| compound | space group | system | theory | remark | mean atomic volume [Å³ per atom] | measured |
|---|---|---|---|---|---|---|
| CdZn3Se4 | I-42m, #121 | - | DFT (PBEsol) | - | 23.7 | - |
| RhAu8 | I4/mmm, #139 | +3% [001] uniaxial strain | r2SCAN meta-GGA | - | 17.2 | - |
| UBC | Cmcm, #63 | - | r2SCAN meta-GGA | - | 11.8 | - |
| Pb2SnSTe2 | I4/mmm | at 4.5 GPa | HSE06 hybrid DFT | - | 29.0 | - |
| MnCo2Al4 | R-3m, #166 | - | r2SCAN meta-GGA | - | 13.2 | - |
| La4SnPbGe4 | P4/m, #83 | - | r2SCAN meta-GGA | - | 26.9 | - |
| VNi2Al | P4/mmm | +2% biaxial strain in the (001) plane | HSE06 hybrid DFT | - | 11.7 | - |
| C10H10O2S2 | C2/c | -0.75% biaxial strain in the (010) plane | PET-OMAD-S+D3(BJ) (machine-learned potential) | - | 9.7 | unstrained C10H10O2S2 (C2/c): volume = 10.54 Å³/atom (153 K, diffraction) |
| ZrS3 | P21/m, #11 | -0.75% [001] uniaxial strain | r2SCAN+D3(BJ) | - | 20.7 | - |
| V3HfCN3 | P4/mmm, #123 | - | rVV10 | doubtful | 10.0 | - |
| Y2SiCrO8 | I-4 | - | HSE06 hybrid DFT | - | 11.3 | - |
| TiCo4Al3 | P4/mmm, #123 | - | DFT (PBEsol) | - | 11.6 | - |
| ZrV3N4 | Cmmm | - | DFT (PBEsol) | - | 9.3 | - |
| As8Te3 | R-3m, #166 | - | r2SCAN+D3(BJ) | - | 24.1 | - |
| SiH8 | I-4m2, #119 | - | HSE06+D3 | - | 11.9 | - |
| Ga5Al3Bi8 | Amm2, #38 | - | r2SCAN meta-GGA | - | 32.1 | - |
| HfPdCoGa | F-43m, #216 | - | r2SCAN meta-GGA | - | 15.2 | - |
| C14H14F2N2OZn | P-1 | - | HSE06+D3 | - | 9.5 | - |
| BaMg2Hg3O6 | C2/m, #12 | - | DFT (PBEsol) | - | 15.9 | - |
| W2TiS6 | P-6m2, #187 | - | rVV10 | - | 19.4 | - |
| Zr3As4 | I-43d | - | r2SCAN meta-GGA | - | 19.5 | - |
| RbAgC2N2 | R-3m, #166 | - | r2SCAN meta-GGA | - | 26.9 | - |
| C4H5N3O2 | P1, #1 | under an applied pressure of 1 GPa | PET-OMat-S+D3(BJ) (machine-learned potential) | - | 8.9 | C4H5N3O2 (P1) at ambient pressure: volume = 9.69 Å³/atom (105 K, diffraction) |
| CaCu3Si2 | P63/mmc, #194 | - | SevenNet-0 (machine-learned potential) | - | 15.7 | - |